DFT results

compound; space group; functional; remark; result; measured
Co4CrGa3; P4/mmm; DFT (PBEsol); -; "shear modulus (VRH average) 75.72 GPa; VRH-averaged elastic modulus E 202.7 GPa; stiffness matrix element C11 269.4 GPa; stiffness matrix element C12 164.8 GPa; stiffness matrix element C13 194.2 GPa; stiffness matrix element C33 237.0 GPa"; -
Ni2RhSn; P4/mmm; PET-OMat-S (machine-learned potential); -; "shear modulus (VRH average) 68.15 GPa; VRH-averaged elastic modulus E 180.7 GPa; stiffness matrix element C11 236.1 GPa; stiffness matrix element C12 166.6 GPa; stiffness matrix element C13 132.0 GPa; stiffness matrix element C33 230.2 GPa"; -
Mn6SiV5; Cmmm; MACE-MPA-0 (machine-learned potential); -; "shear modulus (VRH average) 110.5 GPa; VRH-averaged elastic modulus E 287.4 GPa; ν (Hill average) 0.300; longitudinal sound velocity vl (polycrystalline) 7.333 km s⁻¹; transverse elastic wave velocity in the polycrystal 3.921 km s⁻¹; θD^el 572.9 K"; -
In4Se3S2; C2/m; PET-OMat-S (machine-learned potential); -; "shear modulus (VRH average) 21.57 GPa; VRH-averaged elastic modulus E 54.94 GPa; ν (Hill average) 0.273; longitudinal sound velocity vl (polycrystalline) 3.561 km s⁻¹; transverse elastic wave velocity in the polycrystal 1.988 km s⁻¹; θD^el 223.3 K"; -
BaLa2Se3; P-3m1; PET-OMat-S (machine-learned potential); -; "shear modulus (VRH average) 26.83 GPa; VRH-averaged elastic modulus E 68.92 GPa; stiffness matrix element C11 87.06 GPa; stiffness matrix element C12 30.18 GPa; stiffness matrix element C13 42.11 GPa; stiffness matrix element C33 76.75 GPa"; -
CuFePdPt; F-43m; EAM (force field); -; "shear modulus (VRH average) 33.40 GPa; VRH-averaged elastic modulus E 94.26 GPa; stiffness matrix element C11 183.9 GPa; stiffness matrix element C12 173.6 GPa; stiffness matrix element C44 88.08 GPa; ν (Hill average) 0.411"; -
Cu8Sn3; C2/m; SevenNet-0 (machine-learned potential); -; "shear modulus (VRH average) 16.32 GPa; VRH-averaged elastic modulus E 46.65 GPa; ν (Hill average) 0.429; longitudinal sound velocity vl (polycrystalline) 3.870 km s⁻¹; transverse elastic wave velocity in the polycrystal 1.362 km s⁻¹; θD^el 187.6 K"; -
Al3As6Bi2Ga4In; Cm; PET-OMAD-S (machine-learned potential); -; "shear modulus (VRH average) 28.57 GPa; VRH-averaged elastic modulus E 73.10 GPa; ν (Hill average) 0.279; longitudinal sound velocity vl (polycrystalline) 4.135 km s⁻¹; transverse elastic wave velocity in the polycrystal 2.288 km s⁻¹; θD^el 257.8 K"; -
K2YAsO4; P2/m; MACE-MPA-0 (machine-learned potential); -; "shear modulus (VRH average) 47.62 GPa; VRH-averaged elastic modulus E 119.3 GPa; ν (Hill average) 0.253; longitudinal sound velocity vl (polycrystalline) 5.946 km s⁻¹; transverse elastic wave velocity in the polycrystal 3.420 km s⁻¹; θD^el 452.5 K"; -
BaPt2Ge; P63/mmc; SevenNet-l3i5 (machine-learned potential); -; "shear modulus (VRH average) 18.96 GPa; VRH-averaged elastic modulus E 53.01 GPa; stiffness matrix element C11 123.4 GPa; stiffness matrix element C12 79.70 GPa; stiffness matrix element C13 62.47 GPa; stiffness matrix element C33 125.5 GPa"; -
zircon-type ZrSiO4; -; DFT (PBEsol); -; "shear modulus (VRH average) 101.6 GPa; VRH-averaged elastic modulus E 264.3 GPa; stiffness matrix element C11 406.2 GPa; stiffness matrix element C12 68.08 GPa; stiffness matrix element C13 149.7 GPa"; shear modulus = 109 GPa (zircon, single crystal, 298 K, isotropic average, nonmetamict), Young's modulus = 195 GPa (zircon, ceramic, 298 K, monolithic, average of four samples, flexure load-deflection), C11 = 424.4 GPa (zircon), C12 = 68.1 GPa (single crystal, 295 K, adiabatic), C13 = 154.2 GPa (zircon, single crystal, 298 K)
Mn4SSe3; P-43m; r2SCAN meta-GGA; not the ground state; "shear modulus (VRH average) 15.00 GPa; VRH-averaged elastic modulus E 41.44 GPa; stiffness matrix element C11 69.95 GPa; stiffness matrix element C12 52.46 GPa; stiffness matrix element C44 21.53 GPa; largest local spin magnetic moment μ_spin 4.392 μB"; -
C22H12Te4; P-1; r²SCAN+D3(BJ); -; "shear modulus (VRH average) 4.29 GPa; VRH-averaged elastic modulus E 11.40 GPa; ν (Hill average) 0.327"; -
Ba4SiSn8TlZn6; I-42m; PET-OMat-S (machine-learned potential); -; "shear modulus (VRH average) 15.13 GPa; VRH-averaged elastic modulus E 40.34 GPa; stiffness matrix element C11 60.94 GPa; stiffness matrix element C12 29.98 GPa; stiffness matrix element C13 30.06 GPa; stiffness matrix element C33 60.10 GPa"; -
Mg2HgS2Te; Imm2; MACE-MPA-0 (machine-learned potential); -; "shear modulus (VRH average) 14.32 GPa; VRH-averaged elastic modulus E 38.58 GPa; ν (Hill average) 0.347; longitudinal sound velocity vl (polycrystalline) 3.731 km s⁻¹; transverse elastic wave velocity in the polycrystal 1.804 km s⁻¹; θD^el 199.4 K"; -
AgCu4Mg3Zn; Fmm2; PET-MAD-S 1.6 (machine-learned potential); -; "shear modulus (VRH average) 28.85 GPa; VRH-averaged elastic modulus E 77.26 GPa; ν (Hill average) 0.339; longitudinal sound velocity vl (polycrystalline) 4.353 km s⁻¹; transverse elastic wave velocity in the polycrystal 2.148 km s⁻¹; θD^el 292.6 K"; -
CdSb2; I4_122; PET-MAD-S 1.6 (machine-learned potential); -; "shear modulus (VRH average) 17.85 GPa; VRH-averaged elastic modulus E 45.26 GPa; stiffness matrix element C11 40.86 GPa; stiffness matrix element C12 25.69 GPa; stiffness matrix element C13 25.73 GPa; stiffness matrix element C33 60.71 GPa"; -
Ni4CuSn; C2/m; SevenNet-0 (machine-learned potential); -; "shear modulus (VRH average) 46.76 GPa; VRH-averaged elastic modulus E 128.7 GPa; ν (Hill average) 0.376; longitudinal sound velocity vl (polycrystalline) 5.029 km s⁻¹; transverse elastic wave velocity in the polycrystal 2.240 km s⁻¹; θD^el 325.2 K"; -
Ge2SSe; R3m; rVV10; -; "shear modulus (VRH average) 12.57 GPa; VRH-averaged elastic modulus E 33.43 GPa; stiffness matrix element C11 68.90 GPa; stiffness matrix element C12 32.23 GPa; stiffness matrix element C13 23.00 GPa"; -
xenon; Fm-3m; rVV10; -; "shear modulus (VRH average) 3.07 GPa; VRH-averaged elastic modulus E 7.86 GPa; stiffness matrix element C11 8.24 GPa; stiffness matrix element C12 4.83 GPa; stiffness matrix element C44 4.54 GPa"; -
AsRhS; Pmn2_1; PET-MAD-S 1.6 (machine-learned potential); -; "shear modulus (VRH average) 78.21 GPa; VRH-averaged elastic modulus E 198.3 GPa; ν (Hill average) 0.268; longitudinal sound velocity vl (polycrystalline) 5.977 km s⁻¹; transverse elastic wave velocity in the polycrystal 3.367 km s⁻¹; θD^el 435.1 K"; -
rock salt magnesia; -; DFT-LDA; -; "shear modulus (VRH average) 137.2 GPa; VRH-averaged elastic modulus E 320.6 GPa; stiffness matrix element C11 318.4 GPa; stiffness matrix element C12 82.37 GPa; stiffness matrix element C44 151.7 GPa"; shear modulus = 130 GPa (periclase, 298 K), Young's modulus = 320 GPa (cubic), C11 = 297.8 GPa (293 K), C12 = 95.1 GPa (rock salt, single crystal, 300 K, Brillouin light scattering with XRD), C44 = 155 GPa (cubic, single crystal, 298 K)
Al2BaO6Ti; R-3; DFT (PBEsol); -; "shear modulus (VRH average) 55.86 GPa; VRH-averaged elastic modulus E 144.7 GPa; stiffness matrix element C11 279.0 GPa; stiffness matrix element C12 79.99 GPa; stiffness matrix element C13 39.62 GPa"; -
Co3Ni2Ru; Amm2; SevenNet-0 (machine-learned potential); -; "shear modulus (VRH average) 58.66 GPa; VRH-averaged elastic modulus E 158.9 GPa; ν (Hill average) 0.355; longitudinal sound velocity vl (polycrystalline) 5.209 km s⁻¹; transverse elastic wave velocity in the polycrystal 2.471 km s⁻¹; θD^el 367.9 K"; -
zinc pyroarsenate; P-1; MACE-MPA-0 (machine-learned potential); -; "shear modulus (VRH average) 35.92 GPa; VRH-averaged elastic modulus E 95.88 GPa; ν (Hill average) 0.335; longitudinal sound velocity vl (polycrystalline) 5.546 km s⁻¹; transverse elastic wave velocity in the polycrystal 2.765 km s⁻¹; θD^el 396.8 K"; -
AgBiCsRb; Amm2; PET-MAD-S 1.6 (machine-learned potential); -; "shear modulus (VRH average) 6.03 GPa; VRH-averaged elastic modulus E 15.97 GPa; relative energy E_rel (reference: P21/m structure) 6.72 meV/atom; ν (Hill average) 0.323; longitudinal sound velocity vl (polycrystalline) 2.086 km s⁻¹; transverse elastic wave velocity in the polycrystal 1.066 km s⁻¹"; -
SiTaZr; I4/mmm; PET-OMAD-S (machine-learned potential); -; "shear modulus (VRH average) 53.63 GPa; VRH-averaged elastic modulus E 143.8 GPa; stiffness matrix element C11 180.9 GPa; stiffness matrix element C12 168.1 GPa; stiffness matrix element C13 91.09 GPa; stiffness matrix element C33 292.1 GPa"; -
Al3As2InN2; Cm; MACE-MPA-0 (machine-learned potential); doubtful: it relaxed to a cell whose proportions differ from the given one's by over 8%; "shear modulus (VRH average) 30.56 GPa; VRH-averaged elastic modulus E 83.12 GPa; ν (Hill average) 0.360; Vickers hardness HV from an empirical formula 4.615 GPa; longitudinal sound velocity vl (polycrystalline) 5.552 km s⁻¹; transverse elastic wave velocity in the polycrystal 2.597 km s⁻¹"; -
Al2Mg3N8P2Zn; P1; PET-OMat-S (machine-learned potential); -; "shear modulus (VRH average) 91.75 GPa; VRH-averaged elastic modulus E 231.7 GPa; ν (Hill average) 0.263; longitudinal sound velocity vl (polycrystalline) 9.044 km s⁻¹; transverse elastic wave velocity in the polycrystal 5.132 km s⁻¹; θD^el 765.9 K"; -
CdHgSeTe; P-4m2; PET-OMat-S (machine-learned potential); -; "shear modulus (VRH average) 14.24 GPa; VRH-averaged elastic modulus E 37.97 GPa; stiffness matrix element C11 62.75 GPa; stiffness matrix element C12 19.74 GPa; stiffness matrix element C13 32.07 GPa; stiffness matrix element C33 47.38 GPa"; -
Ag3OPSe3; Cm; SevenNet-0 (machine-learned potential); -; "shear modulus (VRH average) 6.90 GPa; VRH-averaged elastic modulus E 18.98 GPa; ν (Hill average) 0.375; longitudinal sound velocity vl (polycrystalline) 2.554 km s⁻¹; transverse elastic wave velocity in the polycrystal 1.143 km s⁻¹; θD^el 133.3 K"; -
LiO2Sb; P2_1/m; MACE-MPA-0+D3(BJ) (machine-learned potential); doubtful: it relaxed to a cell whose proportions differ from the given one's by over 8%; "shear modulus (VRH average) 13.96 GPa; VRH-averaged elastic modulus E 37.04 GPa; ν (Hill average) 0.326; longitudinal sound velocity vl (polycrystalline) 3.369 km s⁻¹; transverse elastic wave velocity in the polycrystal 1.711 km s⁻¹; θD^el 236.9 K"; -